## 2H-CuAlO2 (P63/mmc), under -2.4% of biaxial strain in the (0001) plane
DFT (PBE) results
computed max. energy gap near E$_F$: 1.827 eV
computed energy of the lowest unoccupied state relative to the highest occupied state: 1.827 eV

## Ga2AlP2As (P3m1), Ge substituting for P (next to 3 Al and 1 Ga), 1 in 8
DFT (PBE) results
computed max. energy gap near E$_F$: 0.801 eV
computed energy of the lowest unoccupied state relative to the highest occupied state: 0.000 eV

## BeMg$_2$S$_2$Se (No. 156), neutral magnesium-on-beryllium antisite defect, 24-atom supercell
HSE03 results
computed max. energy gap near E$_F$: 3.363 eV
computed energy of the lowest unoccupied state relative to the highest occupied state: 3.363 eV

## LiF (I4/mmm), neutral F vacancy, under +0.5% of biaxial strain in the (001) plane, 32-atom cell
WC results
computed max. energy gap near E$_F$: 5.768 eV
computed energy of the lowest unoccupied state relative to the highest occupied state: 1.552 eV
expt.: undoped LiF (Fm-3m): band gap = 14.0 eV (approximate value)

## Mo$_4$S$_3$Se$_2$Te$_3$ (No. 8)
r2SCAN+rVV10 results
computed max. energy gap near E$_F$: 0.700 eV
computed energy of the lowest unoccupied state relative to the highest occupied state: 0.700 eV

## HfZrO$_4$ (HZO) (No. 7), titanium substituting for zirconium, substitution level 1/4
B3LYP results
computed max. energy gap near E$_F$: 4.866 eV
computed energy of the lowest unoccupied state relative to the highest occupied state: 4.866 eV

## MoSe$_2$Te$_2$W (No. 187)
r2SCAN+rVV10 results
computed max. energy gap near E$_F$: 0.746 eV
computed energy of the lowest unoccupied state relative to the highest occupied state: 0.746 eV

## GaN$_3$Y$_2$ (No. 156), neutral yttrium-on-gallium antisite defect (site 2 of 2), 36-atom supercell
DFT (LDA) results
computed max. energy gap near E$_F$: 0.973 eV
computed energy of the lowest unoccupied state relative to the highest occupied state: 0.973 eV

## Al$_3$NO$_3$ (No. 166), neutral missing aluminum atom (next to 1 N and 3 O), 28-atom supercell
revPBE+D3 results
computed max. energy gap near E$_F$: 2.859 eV
computed energy of the lowest unoccupied state relative to the highest occupied state: 0.000 eV

## Li$_2$NbO$_6$Ta (No. 146)
WC results
computed max. energy gap near E$_F$: 3.412 eV
computed energy of the lowest unoccupied state relative to the highest occupied state: 3.412 eV

## GaN$_2$Sc (No. 166), oxygen substituting for nitrogen, substitution level 1/14
DFT (PBEsol) results
computed max. energy gap near E$_F$: 1.558 eV
computed energy of the lowest unoccupied state relative to the highest occupied state: 0.000 eV

## Mo$_2$S$_5$Se$_3$W$_2$ (No. 8), chromium substituting for molybdenum (next to 5 S and 1 Se), substitution level 1/4
DFT (PBE) results
remark: doubtful
computed max. energy gap near E$_F$: 0.625 eV
computed energy of the lowest unoccupied state relative to the highest occupied state: 0.625 eV

## Al$_5$As$_6$Ga (No. 25)
HSE06@PBE results
computed max. energy gap near E$_F$: 2.080 eV
computed energy of the lowest unoccupied state relative to the highest occupied state: 2.080 eV

## GaIn$_3$P$_4$ (No. 38), lead substituting for gallium, -0.75% (001) epitaxial strain, dopant fraction 1/4
rSCAN results
computed max. energy gap near E$_F$: 0.420 eV
computed energy of the lowest unoccupied state relative to the highest occupied state: 0.000 eV
expt.: In0.75Ga0.25P (P63mc): band gap = 1.6 eV (nanostructure, 10 K, photoluminescence assigned to band-to-band emission)

## MgO$_2$Zn (No. 166), +2.4% biaxial strain in the (0001) plane ({111} of the parent cubic lattice)
PBE0 results
computed max. energy gap near E$_F$: 4.945 eV
computed energy of the lowest unoccupied state relative to the highest occupied state: 4.945 eV
expt.: Mg0.5Zn0.5O (alloy): band gap = 4.5 eV (film)

## GeSi$_5$Sn$_2$ (No. 8), neutral silicon-on-tin antisite defect (site 2 of 4), 48-atom supercell
hybrid DFT (HSE06) results
computed max. energy gap near E$_F$: 0.271 eV
computed energy of the lowest unoccupied state relative to the highest occupied state: 0.271 eV